DFT results

At the HSE06+D3 level, mercury(II) chloride (HgCl2) (P-3m1, #164) (remark: doubtful: two programs disagree under rev-vdW-DF2) shows a computed band gap Eg of 3.35 eV. When HgCl2 (Pnma) is measured, the band gap is 4.4 eV.
At the WC level, BaLaPt (P4/nmm) shows a computed band gap Eg of 0.00 eV.
At the HSE06 level, Ba2MgMoO6 (Fm-3m, #225) shows a computed band gap Eg of 3.49 eV. As measured, Ba2MgMoO6 (Fm-3m) has a band gap of 2.7 eV (powder, diffuse reflectance).
At the MS2 level, Ga2AlAs3 (I-4m2, #119) (-2.4% equibiaxial strain in (001)) shows a computed band gap Eg of 1.42 eV.
At the r²SCAN level, cubic CsPbCl3 (Pm-3m) (+1% biaxial strain in the (001) plane) shows a computed band gap Eg of 2.50 eV.
According to LDA, Sn3Br4I2 (P-3m1, #164) (-1% equibiaxial strain in (0001)) has a computed band gap Eg of 1.80 eV.
According to HSE06, LiRhSi2 (P4/nmm) has a computed band gap Eg of 0.00 eV.
According to r²SCAN, RhSn2 (Cmce, #64) (+1% equibiaxial strain in (010)) has a computed band gap Eg of 0.00 eV. In the lab, unstrained RhSn2 (C16, I4/mcm) shows a band gap of 0 eV (a metal, no gap).
According to HSE06, wurtzite-stannite copper zinc silicon selenide (P = 2 GPa) has a computed band gap Eg of 1.82 eV. In the lab, Cu2ZnSiSe4 (wurtz-stannite, Pmn21) at ambient pressure shows a band gap of 2.2 eV (300 K, indirect).
According to HISS, Sc4Sb2GeP (P-3m1, #164) has a computed band gap Eg of 0.00 eV.
At the LDA level, Bi4SeS (P-3m1) shows a computed band gap Eg of 0.00 eV.
At the GW (G₀W₀@r²SCAN) level, Cd4SnSiO8 (P2/m) shows a computed band gap Eg of 1.95 eV.
According to HSE06, Cu2ZnGeS3Te (P1, #1) has a computed band gap Eg of 1.02 eV.
At the PBEsol level, Ta2CoIrGe2 (Pmc21) (+1.2% biaxial strain in the (100) plane) shows a computed band gap Eg of 0.00 eV.
At the AM05 level, Sr2CdPd4Sb3 (P-4m2, #115) shows a computed band gap Eg of 0.00 eV.
According to PBEsol, SnV2Te4 (C2/m, #12) has a computed band gap Eg of 0.00 eV.